{"compound": "BaAu2SiTe4", "space_group": "I222, no. 23", "method": "DFT-HSE06", "calculated least direct gap [eV]": 0.53, "calculated band gap with spin-orbit coupling [eV]": 0.52, "calculated least direct gap with spin-orbit coupling [eV]": 0.52}
{"compound": "Mg8Au2In", "space_group": "Imm2", "method": "DFT-r2SCAN", "states at the Fermi level per eV per atom of its element (Au 5d)": 0.030, "states at the Fermi level per eV per atom of its element (In 5s)": 0.044, "states at the Fermi level per eV per atom of its element (In 5p)": 0.52}
{"compound": "ZrPtAuIn", "space_group": "F-43m", "method": "DFT-r2SCAN", "interband ε2 (3 eV)": 12, "interband ε2 (5 eV)": 13}
{"compound": "FrTiTe2", "space_group": "C2/c, no. 15", "method": "r2SCAN+rVV10", "mean Bader charge (Fr) [e]": 0.80, "mean Bader charge (Ti) [e]": 1.38, "mean Bader charge (Te) [e]": -1.09}
{"compound": "ZnGa15", "space_group": "P-6m2", "method": "DFT-r2SCAN", "mean Bader charge (Zn) [e]": 0.03, "mean Bader charge (Ga) [e]": 0.00}
{"compound": "BaRhZn", "space_group": "P-6m2, no. 187", "method": "DFT-r2SCAN", "states at the Fermi level [per eV per atom]": 0.35}
{"compound": "Nb10Mo", "space_group": "C2/m, no. 12", "method": "DFT-r2SCAN", "mean Bader basin volume (Nb) [Å³]": 17.6, "mean Bader basin volume (Mo) [Å³]": 19.6}
{"compound": "Mn2PtI8", "space_group": "C2/m, no. 12", "method": "r2SCAN+U+rVV10", "Curie Weiss temperature [K]": -18}
{"compound": "ScAl3", "space_group": "R-3m, no. 166", "experiment": "ScAl3 (L12 ordered cubic, Pm-3m): bulk modulus = 91.5 GPa (298 K)", "method": "DFT-r2SCAN", "bulk modulus [GPa]": 91}
{"compound": "PbC10N2H8Br2", "space_group": "C2/m, no. 12", "method": "r2SCAN+rVV10", "mean Bader charge (N) [e]": -1.34, "mean Bader charge (H) [e]": 0.09, "mean Bader charge (Pb) [e]": 1.24, "mean Bader charge (C) [e]": 0.20, "mean Bader charge (Br) [e]": -0.65}
{"compound": "CaYIr2Ge4", "space_group": "Immm, no. 71", "method": "DFT-r2SCAN", "electrons per atom (filled shells, Y 4d)": 1.9, "band centre from the Fermi level (filled shells, Y 4d) [eV]": -2.49, "electrons per atom (filled shells, Ir 5d)": 8.1, "band centre from the Fermi level (filled shells, Ir 5d) [eV]": -2.92, "electrons per atom (filled shells, Ge 4s)": 1.5, "band centre from the Fermi level (filled shells, Ge 4s) [eV]": -8.75}
{"compound": "Hf2Rh9Sn", "space_group": "P4/mmm, no. 123", "method": "DFT-r2SCAN", "width of hyperbolic range [eV]": 0.00, "mean interband ε2 from 800 to 2500 nm": 55}
{"compound": "SrSc2Ga4", "space_group": "Immm, no. 71", "method": "DFT-r2SCAN", "field gradient Vzz (Sr) [×10²¹ V/m²]": 1.93, "field gradient's asymmetry (Sr)": 0.94, "quadrupole coupling size (Sr) [MHz]": 14.2, "highest NQR line (Sr) [MHz]": 2.19, "field gradient Vzz (Sc) [×10²¹ V/m²]": -1.58, "field gradient's asymmetry (Sc)": 0.16}
{"compound": "NiPtSe4", "space_group": "P2/m", "method": "r2SCAN+rVV10", "elastic constant (C11) [GPa]": 41.5, "elastic constant (C12) [GPa]": 33.8, "elastic constant (C13) [GPa]": 32.5, "elastic constant (C22) [GPa]": 174, "elastic constant (C23) [GPa]": 59.6, "elastic constant (C33) [GPa]": 179}
{"compound": "Sr5Au2O8", "space_group": "I4/mmm, no. 139", "method": "DFT-r2SCAN", "gap slope with pressure [meV/GPa]": 6.9, "calculated gap slope with log volume [eV]": -0.70, "calculated least direct gap slope with log volume [eV]": -0.70, "hydrostatic bulk modulus [GPa]": 101}
{"compound": "LiPbVCl6", "space_group": "P312, no. 149", "method": "DFT-HSE06", "sizes of the largest moments within atomic spheres (V) [μB]": 1.76}
{"compound": "YFeC", "space_group": "P4_2/mmc, no. 131", "method": "DFT-r2SCAN", "formation energy [eV/atom]": -0.28}
{"compound": "Sc3Hf4", "space_group": "P6_3/m, no. 176", "method": "DFT-r2SCAN", "wavelength (dip in reflectance) [nm]": 670, "reflectance (dip in reflectance) [%]": 50}
{"compound": "K4MgW3O12", "space_group": "P-1, no. 2", "method": "DFT-r2SCAN", "elastic constant (C44) [GPa]": 19.3, "elastic constant (C55) [GPa]": 12.8, "elastic constant (C66) [GPa]": 14.3, "elastic constant (C14) [GPa]": 6.1, "elastic constant (C15) [GPa]": -3.4, "elastic constant (C16) [GPa]": 4.2}
{"compound": "Sc4PtGeO", "space_group": "Cmcm, no. 63", "method": "DFT-r2SCAN", "reflectance (450 nm) [%]": 42, "reflectance (550 nm) [%]": 47, "reflectance (633 nm) [%]": 47, "reflectance (650 nm) [%]": 47}
{"compound": "Ti6VBi", "space_group": "Amm2, no. 38", "method": "DFT-r2SCAN", "states at Fermi level with spin-orbit coupling [per eV per atom]": 0.64}
{"compound": "Cs2K2HgAs2", "space_group": "R-3m, no. 166", "method": "r2SCAN+SOC", "valence spin splitting [meV]": 0.00, "valence spin splitting coefficient α [eV Å]": 0.00, "conduction spin splitting [meV]": 0.00, "conduction spin splitting coefficient α [eV Å]": 0.00}
{"compound": "RbBe2ScCl8", "space_group": "R-3, no. 148", "method": "r2SCAN+rVV10", "electron effective mass [m_e]": 8.30}
{"compound": "Zr4Co3Ir", "space_group": "Pmmm, no. 47", "method": "DFT-r2SCAN", "formation energy [eV/atom]": -0.49}
{"compound": "TiP", "space_group": "P6_3/mmc, no. 194", "method": "DFT-r2SCAN", "interband ε2 (3 eV)": 13, "interband ε2 (5 eV)": 12}
{"compound": "C20H20F6O4PS12", "space_group": "P-1, no. 2", "method": "r2SCAN+rVV10", "states at the Fermi level [per eV per atom]": 0.088}
{"compound": "Ba2MnSi2O7", "space_group": "C2/c, no. 15", "method": "r2SCAN+U", "calculated least direct gap [eV]": 3.79}
{"compound": "TiTa3Mo", "space_group": "Cm, no. 8", "method": "DFT-r2SCAN", "states at the Fermi level [per eV per atom]": 1.02}
{"compound": "ScTi2GaC", "space_group": "P4/mmm", "method": "DFT-r2SCAN", "bulk modulus [GPa]": 141}
{"compound": "Sr4Sn5Ge2", "space_group": "P2/m, no. 10", "method": "DFT-r2SCAN", "resistivity times mean free path along worst axis [×10⁻¹⁶ Ω m²]": 29.4}
{"compound": "La2RhAg", "space_group": "R-3m, no. 166", "method": "DFT-r2SCAN", "mean Bader charge (La) [e]": 1.35, "mean Bader charge (Rh) [e]": -1.69, "mean Bader charge (Ag) [e]": -1.01}
{"compound": "Yb4Rh7Ge6", "space_group": "Im-3m", "experiment": "volume = 16.53 Å³/atom (diffraction)", "method": "DFT-r2SCAN", "volume [Å³/atom]": 17.0}